When wurtzite AlN (P63mc) (+1% biaxial strain in the (0001) plane) is calculated with PET-MAD-S 1.6 (machine-learned potential), the V/N is 10.6 Å³/atom. When unstrained AlN (P63mc) is measured, the volume is 10.43 Å³/atom (diffraction).

When half-Heusler TiNiSn is calculated with GGA-PBE, the V/N is 17.6 Å³/atom. When it is measured, the volume is 17.44 Å³/atom (diffraction).

When cubic Mg₂Pb (Fm3̄m) is calculated with LAK, the V/N is 28.2 Å³/atom. As measured, it has a volume of 26.38 Å³/atom (293 K, diffraction).

When tetragonal CsKI₂ (P4/mmm) is calculated with PET-OMAD-S (machine-learned potential), the V/N is 50.3 Å³/atom.

We ran GGA-PBEsol on AlBP2 (R3m) and found that its V/N is 15.8 Å³/atom.

We ran PET-OMAD-S (machine-learned potential) on PtAl4 (I4/mmm) and found that its V/N is 15.4 Å³/atom.

We ran GGA-PBEsol on blue gold (AuIn₂) (biaxially strained by -2% in the (001) plane) and found that its V/N is 22.9 Å³/atom. Experiment gives unstrained AuIn2 (Fm-3m) a volume of 22.91 Å³/atom (diffraction).

When tetragonal TiWGe₄ (P4/mmm) is calculated with GGA-PBEsol, the V/N is 15.2 Å³/atom.

We ran r²SCAN on zinc blende InP (biaxially strained by +2% in the (111) plane) and found that its V/N is 26.4 Å³/atom. When unstrained InP (F-43m) is measured, the volume is 25.41 Å³/atom (diffraction).

We ran GGA-PBEsol on ε-FeSi (P213) (at 12 GPa) and found that its V/N is 10.2 Å³/atom.

When Cu2O (Pn-3m) is calculated with LDA, the V/N is 12.4 Å³/atom. In experiments on it, the volume is 12.96 Å³/atom (diffraction).

When NaCl-type HfC (biaxially strained by +0.5% in the (110) plane) is calculated with GGA-PBEsol, the V/N is 12.3 Å³/atom.